Computed values

Calculations on Be$_2$KBO$_3$F$_2$ in R32, #155 (+1.6% [11$\bar{2}$0] uniaxial strain) with PET-OMat-S (machine-learned potential) yield a volume of 13 Å³ per atom. Experiment gives unstrained Be2KBO3F2 (R32) a volume of 11.78 Å³/atom (diffraction).
With r2SCAN, we obtain for Co3Ni2Si10 in Immm (+2% biaxial strain in the (001) plane) a longest distance from Ni to its first shell of neighbours of 2.363 Å and a strain normal to the (001) plane of -1.543 %.
With PBEsol, we obtain for In$_2$ZnO$_4$ in Pnma, #62 (-2.4% [100] uniaxial strain) a longest distance from O to its first shell of neighbours of 2.257 Å and a mean transverse strain of 1.092 %.
With LDA, we obtain for Hf3NbO8 in Amm2 (remark: doubtful: it includes the strain energy of another functional's geometry) a formation energy of -3.6 eV per atom.